First-principles data

compound, space group, functional, remark, ω_max(Γ) [cm^-1], experiment
triclinic C3H4N4, P-1, r2SCAN+rVV10, without LO-TO splitting, 3324, -
tetragonal Y3Ge6N11, P4bm, DFT (r2SCAN), has imaginary modes; without LO-TO splitting, 1030, -
rhombohedral CaTi4(AsO4)6, R-3, DFT (r2SCAN), without LO-TO splitting, 998, -
Sr2EuSbO6, P21/c, DFT (r2SCAN), without LO-TO splitting, 715, -
monoclinic Ba2GeO4, P2_1/c, DFT (r2SCAN), without LO-TO splitting, 763, -
δ-WO3, -, DFT (r2SCAN), without LO-TO splitting, 1074, -
BiScO3, R3c, DFT (r2SCAN), without LO-TO splitting, 668, -
rhombohedral Ba6SnNb4O18, R-3m, DFT (r2SCAN), without LO-TO splitting, 849, -
Sr2ScMoO6, C2/m, r2SCAN+U, has imaginary modes; without LO-TO splitting, 818, -
Na6Pb3P4S16, R3m, DFT (r2SCAN), without LO-TO splitting, 558, -
hexagonal K3Nb3O6(BO3)2, P-62m, DFT (r2SCAN), has imaginary modes; without LO-TO splitting, 1324, -
rhombohedral Sb, -, r2SCAN+rVV10, without LO-TO splitting, 153, "highest zone-centre phonon 150.8 cm⁻¹ (single crystal, 290 K, femtosecond pump-probe reflectivity)"
orthorhombic C8H20BNaO4, P2_12_12, r2SCAN+rVV10, without LO-TO splitting, 3105, -
Ag2CdGeTe2Se2, Fmm2, r2SCAN+rVV10, without LO-TO splitting, 247, -
SnW(PO4)2, C2/m, r2SCAN+U, has imaginary modes; without LO-TO splitting, 1179, -
Cs2Pt3O8, C2/m, DFT (r2SCAN), without LO-TO splitting, 631, -
orthorhombic BaNdFe2O5, Pmma, r2SCAN+U, without LO-TO splitting, 657, -
W2N3, P63/mmc, r2SCAN+rVV10, has imaginary modes; without LO-TO splitting, 713, -
monoclinic KUO3I, P2_1/m, DFT (r2SCAN), without LO-TO splitting, 826, -
monoclinic Fe2(OH)3Cl, C2/m, r2SCAN+U, has imaginary modes; without LO-TO splitting, 3725, -
BiGaWO6, P-31c, DFT (r2SCAN), has imaginary modes; without LO-TO splitting, 794, -
LuBi2O4Cl, P4/mmm, DFT (r2SCAN), without LO-TO splitting, 559, -
hexagonal Ba3TmRu2O9, P6_3/mmc, DFT (r2SCAN), without LO-TO splitting, 796, -
orthorhombic CaTeO4, Pbcn, DFT (r2SCAN), without LO-TO splitting, 798, -
orthorhombic (NH4)3Ta2(NH)3Cl7, Cmcm, r2SCAN+rVV10, has imaginary modes; without LO-TO splitting, 3527, -
monoclinic Ca2LaSbO6, P2_1/c, DFT (r2SCAN), without LO-TO splitting, 693, -
monoclinic SrSeO3, P2_1/m, DFT (r2SCAN), has imaginary modes; without LO-TO splitting, 809, -
tetragonal BaMnGe, P4/nmm, DFT (r2SCAN), without LO-TO splitting, 200, -
SrCaCuF6, P-31c, DFT (r2SCAN), without LO-TO splitting, 461, -
cubic BaSrCaSeO6, F-43m, DFT (r2SCAN), without LO-TO splitting, 745, -
monoclinic CaSn5Te6, C2/m, r2SCAN+rVV10, without LO-TO splitting, 172, -
clinoenstatite (MgSiO3), P2_1/c, DFT (r2SCAN), without LO-TO splitting, 1151, "MgSiO3 (R-3): highest zone-centre phonon 802 cm⁻¹ (powder, 293 K, Raman spectroscopy)"